DFT-HSE06 predicts that LuZnPO (space group R-3m) (+1.2% [0001] uniaxial strain) has an atomic volume of 16.1 Å³/atom. DFT-PBEsol gives PrCuO3 (space group R-3c) an atomic volume of 11.1 Å³/atom. rMS-RPBEl predicts that MgSc4Ir2 (space group R-3m) has an atomic volume of 20.1 Å³/atom. DFT-PBEsol gives Sn2PbBi2 (space group I4/mmm) an atomic volume of 30.8 Å³/atom. DFT-HSE06 gives InAl2As2Sb (space group Cm) an atomic volume of 26.6 Å³/atom. DFT-PBEsol predicts that PtNi5Si6 (space group Pmm2) has an atomic volume of 11.9 Å³/atom. PET-OMat-S (machine-learned potential) predicts that V6Ru7 (space group R-3m) (+0.75% [0001] uniaxial strain) has an atomic volume of 13.7 Å³/atom. DFT-r2SCAN predicts that Cd2Zn5S7 (space group R3m) has an atomic volume of 21.1 Å³/atom. CHGNet 0.3.0+D3(BJ) (machine-learned potential) predicts that C12H8AgN5O3 (space group C2) has an atomic volume of 10.8 Å³/atom. Experiment gives it a volume of 11.46 Å³/atom (293 K, diffraction). DFT-PBEsol gives Pb2TcO4 (space group I4/mmm) an atomic volume of 13.8 Å³/atom. DFT-PBEsol predicts that Os5Ir (space group Amm2) has an atomic volume of 13.9 Å³/atom. SevenNet-l3i5 (machine-learned potential) predicts that Mn3P (space group I-4) (+0.8% uniaxial strain along [001]) has an atomic volume of 11.0 Å³/atom. As measured, unstrained Mn3P (I-4) has a volume of 12.13 Å³/atom (diffraction). DFT-PBEsol gives ordered Sn0.125Ge0.8125Si0.0625 (space group P3m1) an atomic volume of 24.1 Å³/atom. DFT-r2SCAN gives SrPd5Ga2 (space group Immm) (-1.2% biaxial strain parallel to (100)) an atomic volume of 17.7 Å³/atom. DFT-r2SCAN gives LiMgFeO3 (space group Imm2) (+0.75% [001] uniaxial strain) an atomic volume of 9.0 Å³/atom. PET-MAD-S 1.6 (machine-learned potential) predicts that beta-cristobalite SiO2 (space group I-42d) has an atomic volume of 14.9 Å³/atom. In the lab, SiO2 (P3221) shows a volume of 12.58 Å³/atom (298 K, diffraction).